(C8H14N2)Cl2 (P-1) by r²SCAN+rVV10 => mean atomic volume 9.1 Å³/atom [experiment: volume 9.51 Å³/atom (100 K, diffraction)]
hexagonal Al₃Au₂Sc₃ (#189) by r2SCAN meta-GGA => mean atomic volume 19.3 Å³/atom
C8H6Br2N2S (Pca21) by r²SCAN+rVV10 => mean atomic volume 12.6 Å³/atom
monoclinic AgK₂I₄ (#11) by r²SCAN+rVV10 => mean atomic volume 38.1 Å³/atom